Compound; Symmetry; Case; Functional; Remark; Result; experiment
tetragonal ZrHfSi2O8; I-4m2; antimony substitutional on silicon (site 2 of 2), with 25% antimony; SCAN; doubtful; "cell spin magnetic moment 0.500 μB; largest on-site spin moment 0.116 μB"; -
tetragonal Zr2HfSiO8; I-4; gallium substitutional on silicon, 1 out of 4; MACE-MPA-0 (machine-learned potential); -; substitutional energy 4.04 eV; -
rock-salt ZrC; -; -; PW91; -; electronic density of states near the Fermi level (within about 0.4 eV) 0.159 states/eV per atom; -
trigonal TiHf2CN2; P3m1; -; PBEsol; -; electronic density of states near the Fermi level (within about 0.4 eV) 0.297 states/eV per atom; -
monoclinic AlGaAsP; Cm; -; HSE06; doubtful: it includes the strain energy of another functional's geometry; excess enthalpy over a mechanical mixture of Cm GaAlAs2 and Cm GaAlP2 2.320 meV/atom; -
InGa3Se4; P3m1; -; r²SCAN+D3(BJ); -; "computed widest DOS gap near the Fermi level EF 1.150 eV; computed E_gap (HOMO-LUMO) 1.150 eV"; -
MoAl2; Cmmm; -; r2SCAN; -; electronic density of states near the Fermi level (within about 0.4 eV) 0.607 states/eV per atom; -
monoclinic ordered Mg0.6Zn0.4O; C2/m; (100) slab, thickness t = 17.3 Å; TPSS; -; computed band gap 0.00 eV; -
VSe2; P-3m1; sheet, 1 layer; r2SCAN; not the ground state; WF 5.00 eV; VSe2 (P-3m1): work function 5 eV (film, 1 layer, 300 K, synchrotron photoemission)
SnSi7; P-4m2; Ga substituting for Si (site 3 of 4), 3.57% Ga; PBEsol; -; "computed E_gap (HOMO-LUMO) 0.000 eV; computed widest DOS gap near the Fermi level EF 0.291 eV"; -
rhombohedral ordered PbS0.5Se0.5; R-3m; (11-20) slab, thickness t = 8.5 Å; HSE06; -; computed lowest direct bandgap 1.820 eV; bulk PbS0.5Se0.5 (alloy, Fm-3m): band gap 0.33 eV (300 K)
wurtzite CdSe; P63mc; (10-10) slab, thickness t = 11.2 Å; PBE+D4; -; electron affinity χ 4.55 eV; CdSe (wurtzite, P63mc): electron affinity 4.95 eV (300 K)